DFT results

crystal; space group; experiment; method; result
cubic Sn₂Ag₃Ge₃P₆; I4̄3m; -; r²SCAN; bulk modulus 70 GPa
orthorhombic Al₈Fe₂Cr₂Y; Fmmm; -; r²SCAN; "shear elastic modulus 82 GPa; Young's modulus 195 GPa"
(001)-oriented tetragonal LiAlSe₂O₈ surface; P4̄; -; r²SCAN; surface energy σ 0.38 J m⁻²
tetragonal Al₁₇BeFe₉; I4mm; -; r²SCAN+DMFT at 600 K with a fixed double counting; share of the density of states projected onto magnetic ions at the poorer gap edge in dynamical mean-field theory (0 if there is no gap or a wide band sets it) 0.00 %
InHf2TaO8; I-42m; -; r²SCAN; "density 9.57 g cm⁻³; energy relative to competing phases 85 meV atom⁻¹; cohesive energy 6.95 eV atom⁻¹"
tetragonal TlMn₂CsSb₂; P4mm; -; r²SCAN+rVV10; magnetization M 0.00 Bohr magnetons per atom
antifluorite lithia; -; volume = 8.26 Å³/atom (diffraction); the RPA on the volume (on r²SCAN's orbitals); equilibrium volume V_0 within the random phase approximation (RPA) 7.93 Å^3/atom
Ga2Ge; Pmma; -; r²SCAN; E_form 0.17 eV atom⁻¹
monoclinic tetraphosphorus nonaoxide; P2₁/m; -; r²SCAN+rVV10; "shear elastic modulus 24 GPa; Young's modulus 61 GPa"
orthorhombic Be₃Pt₃Ru₄Cr₃V; Pmm2; -; r²SCAN; volume 12.4 Å^3/atom
(001)-oriented tetragonal CoLu surface; I4₁/amd; -; r²SCAN; E_vac − E_F 2.69 eV
Ba2MgAlN3; C2/c; -; r²SCAN; magnetization M 0.00 Bohr magnetons per atom
orthorhombic GaIn₂Hf₃; Pmm2; -; r²SCAN; E_form -0.33 eV atom⁻¹
triclinic Ir₂SiO₇; P1; -; r²SCAN+rVV10; "density 7.76 g cm⁻³; energy relative to competing phases 68 meV atom⁻¹; cohesive energy 5.44 eV atom⁻¹; Fermi-level density of states 0.32 per eV per atom"
cubic CoFe₃Sc₂; P4₃32; -; r²SCAN; computed energy gap 0.00 eV
triclinic NbAl₃O₆; P1; -; r²SCAN; volume 9.8 Å^3/atom
monoclinic HfGaSbO₆; P2₁/c; -; r²SCAN+rVV10; computed minimum direct band gap 3.36 eV
(100)-oriented tetragonal Mg₂SiSe₄ surface; I4̄; -; r²SCAN+rVV10; surface energy σ 0.62 J m⁻²
hexagonal OsPdS₃; P6₃/mmc; -; r²SCAN+rVV10; "density 7.33 g cm⁻³; energy relative to competing phases 419 meV atom⁻¹; cohesive energy 4.54 eV atom⁻¹; Fermi-level density of states 0.63 per eV per atom"
tetragonal Al₂Cr₃V; P4mm; -; r²SCAN; "min ω_opt(Γ) 158 1/cm; ω_max(Γ) without LO-TO splitting 340 1/cm"
tetragonal Ni₂Ba₂O₅; I4₁/amd; -; r²SCAN; E_form -1.89 eV atom⁻¹
V7MnGa4N4; P63mc; -; r²SCAN; "largest local moment 3.14 μB; magnetization 0.16 T; absolute DOS spin polarization at E_F 42 %; energy of the lowest non-ferromagnetic order relative to the ferromagnetic state 22.3 meV per magnetic atom"
hexagonal MoNiN₂; P6₃/mmc; -; r²SCAN; "shear elastic modulus 157 GPa; Young's modulus 398 GPa"
monoclinic VIn₂AsSe₆; P2/c; -; r²SCAN+rVV10; E_form -0.53 eV atom⁻¹